| Formula | Symmetry | Case | measured | Functional | Remark | Result |
|---|---|---|---|---|---|---|
| Ge | - | (111) slab, film thickness: 13.3 Å, termination: H | - | PBE | - | E_surf with the bulk solid and H2 molecules as reference states 0.296 J/m^2 |
| trigonal Ta3Pb3Se4S2 | P321 | - | - | LDA | - | energy relative to the composition-weighted average of TaPbSe2 and TaPbS2 in their P-6m2 forms 0.197 meV per atom |
| tetragonal Fe3Co | P4/mmm | - | - | PBE | doubtful | density of electronic states g(E) within roughly 0.4 eV on either side of the Fermi level 0.592 states/eV per atom |
| Pb2BrI3 | P3m1 | neutral Br vacancy, 24-atom cell | - | PBE+D3(BJ) | - | net spin magnetization integrated over the cell 1 Bohr magnetons; max. atomic spin moment m_s 0.123 Bohr magnetons |
| wurtzite AlP | P63mc | - | AlP (zincblende, F-43m): smallest direct gap 3.63 eV (at zone centre, extrapolated to 0 K) | PBE | - | calculated minimum vertical band gap 2.342 eV |
| perovskite CaRuO3 | - | (100) slab, 5.5 Å thick layer | - | PBEsol | - | magnetic moment per atom 0.00 μB per atom |
| rhombohedral GaP | R-3m | (0001) slab, 18.9 Å thick layer | GaP (F-43m): work function 4.7 eV | r2SCAN+D3(BJ) | - | WF 4.78 eV |
| tetragonal MgTe3 | P-421m | (100) slab, 3.9 Å thick layer | - | HSE06 | - | calculated energy gap 1.62 eV |
| Bi4SeS3I4 | Pm | - | - | AM05 | doubtful: it relaxed to a cell whose proportions differ from the given one's by over 8% | CBM effective mass 0.52 m_0 |
| tetragonal ordered AlP0.5As0.5 | P-4m2 | neutral Va_As, calculated in a cell of 32 atoms | - | r²SCAN | - | net spin magnetization integrated over the cell 1 Bohr magnetons; max. atomic spin moment m_s 0.048 Bohr magnetons |
| trigonal Mg2Cd4S5Se | P3m1 | Au_Mg (next to 1 S and 3 Se), site fraction 1/6 | - | PBE | - | lattice constant a 4.165 angstrom; unit-cell parameter c 20.53 angstrom; ⟨d⟩ from the doped site to its 4 NNs 2.574 angstrom; atomic volume change ΔΩ/Ω_0 0.063 % |
| hexagonal Mg2PCl | P-6m2 | (11-20) slab, 6.7 Å thick layer | - | LDA | - | IP 5.08 eV |
| cubic Co | Fm-3m | (110) slab, 6.2 Å thick layer | - | PBEsol | - | density of electronic states g(E) within roughly 0.2 eV on either side of the Fermi level 1.244 states/eV per atom; spin polarisation in the vicinity of the Fermi level -74.88 %; max. atomic spin moment m_s 1.879 Bohr magnetons |
| 2H-WTe2 | - | Bi_Te, site fraction 1/16 | WTe2 (1T', 6-layer polytype): band gap 0.06 eV (quantum spin Hall monolayer on bilayer graphene/6H-SiC, scanning tunneling spectroscopy) | LDA | - | calculated widest gap in the density of states around E_F 0.634 eV; calculated gap between the highest occupied and lowest unoccupied levels 0.000 eV |
| SnGeSi14 | Amm2 | - | - | r²SCAN | doubtful: it includes the strain energy of another functional's geometry | energy relative to the composition-weighted average of GeSi7 and SnSi7 in their I-42m forms 4.906 meV per atom |
| orthorhombic PtNiSi2 | Pmn21 | (100) slab, 5.3 Å thick layer | - | MACE-MPA-0 (machine-learned potential) | - | surface formation energy 1.59 J/m^2 |
| orthorhombic Ga3As2Sb | Imm2 | (010) slab, 6.3 Å thick layer | - | PET-OMAD-S (machine-learned potential) | - | surface formation energy 0.66 J/m^2 |
| quartz (SiO2) | P3221 | (0001) slab, 5.5 Å thick layer | SiO2 (amorphous): ionisation energy 9.4 eV | PW91 | - | IP 8.35 eV |
| Al | - | (110) slab, 5.7 Å thick layer | work function 4.28 eV (fcc, (110) face) | PBEsol | - | WF 4.15 eV |
| rhombohedral B6P | R-3m | neutral Va_P, supercell size: 28 atoms, chemical potential limit: P-rich | - | LDA | doubtful: it includes the strain energy of another functional's geometry | E_form 6.80 eV |
| monoclinic NiGa2S4 | C2/m | neutral Ga_i, calculated in a cell of 28 atoms | - | PBEsol | doubtful: the moment doesn't fit the electron count, so bands are partly filled on this k-mesh | net spin magnetization integrated over the cell 2.217 Bohr magnetons; max. atomic spin moment m_s 1.014 Bohr magnetons |
| rhombohedral ordered In0.6Al0.4P0.6As0.4 | R3m | (11-20) slab, 8.2 Å thick layer | - | PET-MAD-S 1.6 (machine-learned potential) | - | surface formation energy 0.66 J/m^2 |
| L10 MnGa | - | (110) slab, 15.1 Å thick layer | - | PET-OMat-S (machine-learned potential) | - | surface formation energy 1.30 J/m^2 |
| tetragonal perovskite SrHfO3 | - | (100) slab, 11.4 Å thick layer | - | PBE | - | IP 6.12 eV |
| triclinic CaCdZn2Br8 | P-1 | - | - | PBE+D3(BJ) | - | mean nearest-neighbour (NN) distance of calcium for a coordination number of 6 2.851 angstrom |
| cubic TaC | - | neutral H_i, supercell size: 32 atoms, chemical potential limit: Ta-rich | - | PBEsol | doubtful: it includes the strain energy of another functional's geometry | E_form 1.71 eV |
| triclinic Si2GeN4 | P1 | neutral Ge_i, 28-site supercell, all Δμ = 0 relative to the elemental phases | - | PBE | doubtful: it includes the strain energy of another functional's geometry | E_form 4.73 eV |
| monoclinic ordered Ga0.8Al0.2Bi | Cm | Si_Ga (site 1 of 2), site fraction 1/12 | - | PBEsol | - | lattice constant a 7.771 angstrom; unit-cell parameter b 22.41 angstrom; unit-cell parameter c 4.491 angstrom; ⟨d⟩ from the doped site to its 4 NNs 2.723 angstrom; atomic volume change ΔΩ/Ω_0 0.401 % |
| 2H-SnS2 | P-3m1 | sheet, 2 layers | - | PBE+D3(BJ) | - | mean nearest-neighbour distance 2.585 angstrom; thickness excluding van der Waals radii 8.784 angstrom; avg. interlayer spacing 5.818 angstrom |
| BeCdSSe | R3m | (11-20) surface, 5.8 Å film | - | PET-OMat-S+D3(BJ) (machine-learned potential) | - | surface formation energy 0.56 J/m^2 |
| rhombohedral ordered Hg0.8Zn0.2Se | R3m | - | - | Stillinger-Weber (force field) | - | volume per atom 26.9 Å3/atom |
| Fe3Sn | - | slab cut parallel to the (0001) plane, approximately 8 Å thick, with Ga on the outermost Sn sites | - | PBEsol | - | density of electronic states g(E) within roughly 0.2 eV on either side of the Fermi level 0.829 states/eV per atom; spin polarisation in the vicinity of the Fermi level -46.90 %; max. atomic spin moment m_s 2.468 Bohr magnetons |